First-principles data

Crystal & Symmetry & System & Functional & Result & expt. \\
\hline
WC-type MoC & - & - & PBE & lowest optical phonon frequency at Γ (imaginary shown as negative) 517.8 cm-1 & - \\
ordered Cd0.5Zn0.5Se & P3m1, No. 156 & - & SevenNet-0 (machine-learned potential) & lowest optical phonon frequency at Γ (imaginary shown as negative) 44.27 cm-1 & - \\
Be1 Na1 Sb1 & P6_3/mmc, No. 194 & - & PBEsol+D3 & lowest optical phonon frequency at Γ (imaginary shown as negative) 53.16 cm-1 & - \\
ScCl3 & R-3 & +3% biaxial strain in the (0001) plane & PBE+D3(BJ) & lowest optical phonon frequency at Γ (imaginary shown as negative) 74.86 cm-1 & - \\
Ge1 Si5 & P3m1, No. 156 & at 3 GPa & PET-OMAD-S (machine-learned potential) & lowest optical phonon frequency at Γ (imaginary shown as negative) 72.91 cm-1 & - \\
As1 I3 & R-3, No. 148 & - & PBE+D3(BJ) & lowest optical phonon frequency at Γ (imaginary shown as negative) 43.01 cm-1; orientationally averaged electronic relative permittivity εr,∞ 8.650; isotropically averaged refractive index n(λ → ∞) 2.941; birefringence (ne − no) -0.455 & electronic permittivity = 3.9 (along c), refractive index = 2.23 (D0_5 type, single crystal, along c) \\
Al2 Bi1 Lu1 O6 & P4/mmm, No. 123 & at 10 GPa & PBE & lowest optical phonon frequency at Γ (imaginary shown as negative) -251.5 cm-1 & - \\
Ge1 O8 Sn2 Zn2 & C2/m, No. 12 & - & MACE-MPA-0 (machine-learned potential) & lowest optical phonon frequency at Γ (imaginary shown as negative) 84.43 cm-1 & - \\
Ga2 O4 Sr1 & Cc, No. 9 & - & MACE-MPA-0 (machine-learned potential) & lowest optical phonon frequency at Γ (imaginary shown as negative) 60.32 cm-1 & - \\
O4 Sn1 Zr1 & Cmmm, No. 65 & - & PBE & lowest optical phonon frequency at Γ (imaginary shown as negative) 128.5 cm-1; orientationally averaged electronic relative permittivity εr,∞ 4.738 & - \\
ordered Rb0.5K0.5AlCl4 & Cmmm, No. 65 & - & rVV10 & lowest optical phonon frequency at Γ (imaginary shown as negative) -66.48 cm-1 & - \\
NiO & P42/mmc & -2% uniaxial strain along [100] & SevenNet-l3i5 (machine-learned potential) & lowest optical phonon frequency at Γ (imaginary shown as negative) 97.00 cm-1 & - \\